With GGA-PBEsol, we obtain for TiIr2 intermetallic (space group Fd-3m, No. 227) a V/N of 16 Å3/atom. With DFT-LDA, we obtain for Sr4Sb2O (space group I4mm, No. 107) (remark: doubtful) a harmonic average of the effective mass of holes over crystal directions of 0.267 m_e. With GGA-PBEsol, we obtain for stannite-type InMn2CuSe4 (uniaxial strain ε = -0.5% along [110]) a conduction-band effective mass of 0.27 m_e. With HSE, we obtain for the beryllium mercury zinc selenide BeHgZn2Se4 (space group R3m, No. 160) a conduction-band effective mass of 0.13 m_e. Calculations on NaTiS2 (space group P-3m1) (at 10 GPa) with HSE yield a D(E) averaged from about 0.2 eV below to about 0.2 eV above EF of 0.404 states/eV per atom and an average Fermi velocity of 4.662 10⁵ m/s. With HSE12, we obtain for cyclododecasulfur (S) ((010)-plane biaxial strain: +1.6%) a calculated bandgap of 3.6 eV. In experiments on unstrained S (native sulfur, Fddd), the band gap is 2.6 eV (approximate). With SG4, we obtain for B4NP2As (space group P3m1, No. 156) a softest optical mode frequency at q = 0 (negative if unstable) of 93.74 cm-1. With RPA@r2SCAN, we obtain for TaCo intermetallic (space group P4/nmm, No. 129) an E_form of 0.0 eV/atom. Calculations on AlGaNi2Mn2Ti2 (space group P-4m2, No. 115) with GGA-PBEsol yield a softest optical mode frequency at q = 0 (negative if unstable) of 158.0 cm-1. With GGA-PBEsol, we obtain for Mo5W4 intermetallic (space group P-3m1, No. 164) a D(E) averaged from about 0.2 eV below to about 0.2 eV above EF of 0.522 states/eV per atom. With PET-OMat-S (machine-learned potential), we obtain for Ti4Ir2Si3Ge (space group Cm) a G_Hill of 98.47 GPa, a Young's modulus (Voigt–Reuss–Hill average) of 247.5 GPa, a highest zone-center phonon frequency of the computed cell of 471.2 cm-1, an energy per atom referenced to the Amm2 atomic arrangement of -0.275 meV atom⁻¹, a Poisson's ratio (Hill) of 0.257 and a polycrystalline longitudinal sound velocity of 6.096 km s⁻¹. Calculations on the barium strontium zirconium oxide BaSrZr2O6 (space group Amm2, No. 38) ((100)-plane biaxial strain: +1%) with SevenNet-0+D3(BJ) (machine-learned potential) yield a V/N of 15 Å3/atom. Calculations on L12 PtFe3 (space group Pm-3m, No. 221) ((111)-plane biaxial strain: +1%) with r²SCAN yield a D(E) averaged from about 0.2 eV below to about 0.2 eV above EF of 0.729 states/eV per atom, an average Fermi velocity of 3.518 10⁵ m/s, a near-EF spin polarization of -69.80 %, a max. atomic spin moment ms of 3.041 μB and a mean in-plane stress (negative in compression) of -2.674 GPa. Experimentally, unstrained PtFe3 (Cu3Au type, Pm-3m) has an ordered moment of 2.7 μB (for Fe, 4.2 K, atomically ordered). With rev-vdW-DF2, we obtain for the bismuth niobium telluride BiNb2Te3 (space group P-3m1, No. 164) (with the lattice vectors of BiSb2Te3) (remark: doubtful: a control may not isolate what it is meant to, or may not be quite as described) an average distance from each atom to its closest neighbor of 2.847 Å and a mean distance between the Nb site and its first-shell neighbors of 2.751 Å. With MS1, we obtain for MoCo2Ni intermetallic (space group P4/mmm, No. 123) a calculated bandgap of 0.0 eV. Calculations on the cesium potassium rubidium sulfide Cs2KRbS6 (space group Cm, No. 8) with HSE yield a calculated bandgap of 2.6 eV. Calculations on GaLiGeO4 (space group I-4, No. 82) with HSE (remark: doubtful: it includes the strain energy of another functional's geometry) yield an E_form of -2.0 eV/atom. With TASK, we obtain for SrCaMg4O6 (space group C2/m) a calculated bandgap of 5.3 eV. Calculations on IrPt5 intermetallic (space group C2/m, No. 12) (4 GPa) with r²SCAN yield a V/N of 15 Å3/atom. With PET-OMAD-S (machine-learned potential), we obtain for Cd3BeTe3S (space group R3m, No. 160) (remark: without LO-TO splitting) a top zone-centre optical mode of 475 cm-1. With MACE-MPA-0 (machine-learned potential), we obtain for titanite-type CaGe2O5 (space group C2/c, No. 15) (12 GPa) a V/N of 11 Å3/atom. Measurements on CaGe2O5 (P1) at ambient pressure find a volume of 11.28 Å³/atom (diffraction). With PET-OMat-S (machine-learned potential), we obtain for the lithium zinc arsenide LiZnAs (space group P6_3mc, No. 186) a softest optical mode frequency at q = 0 (negative if unstable) of 83.28 cm-1. With SevenNet-0 (machine-learned potential), we obtain for B8N2AsP3Sb2 (space group C2, No. 5) a V/N of 12 Å3/atom. Calculations on TiPdNi4 (space group F-43m) (+1.2% uniaxial strain along [001]) with EAM (force field) yield a V/N of 13 Å3/atom. Calculations on SnZn2GeAs4 (space group Ama2, No. 40) with SevenNet-0 (machine-learned potential) yield an E_form of -0.2 eV/atom. Calculations on La2Pt8NiPd (space group P-6m2) with HSE yield a calculated bandgap of 0.0 eV. Calculations on TaCoCu4 intermetallic (space group F-43m, No. 216) with EAM (force field) yield a G_Hill of 57.91 GPa, a Young's modulus (Voigt–Reuss–Hill average) of 153.2 GPa, an elastic stiffness coefficient c11 of 207.3 GPa, an elastic stiffness coefficient c12 of 112.2 GPa, an elastic stiffness coefficient c44 of 66.08 GPa and a Poisson's ratio (Hill) of 0.323. With r²SCAN, we obtain for InYOS2 (space group P4/nmm, No. 129) an E_form of -2.1 eV/atom. With r²SCAN, we obtain for Cu2MgSiSe4 (space group Pmn2_1, No. 31) ((010)-plane biaxial strain: +1.5%) a longest Si bond length in the first coordination shell of 2.314 Å and a (010) out-of-plane strain of -1.370 %. With GGA-PBEsol, we obtain for Zr2CoGe (space group P21/m) (+0.5% biaxial strain in the (010) plane) a D(E) averaged from about 0.2 eV below to about 0.2 eV above EF of 0.941 states/eV per atom, a strain energy Es of 0.435 meV atom⁻¹ and a mean in-plane stress (negative in compression) of 0.834 GPa. Calculations on the zirconium germanide Zr5Ge3 (space group P6_3/mcm, No. 193) (12 GPa) with GGA-PBEsol yield a calculated bandgap of 0.0 eV. Experiment gives Zr5Ge3 (P63/mcm) at ambient pressure a band gap of 0 eV (metallic, no gap). With r²SCAN, we obtain for W3VMn8 (space group P3m1) (+1.2% biaxial strain in the (0001) plane) a unit cell dimension a of 4.722 Å, a lattice parameter c of 7.561 Å, a crystal density of 11.85 g cm⁻³, an average distance from each atom to its closest neighbor of 2.429 Å, a shortest center-to-vertex distance in the Mn coordination polyhedron of 2.260 Å and a longest Mn bond length in the first coordination shell of 2.760 Å.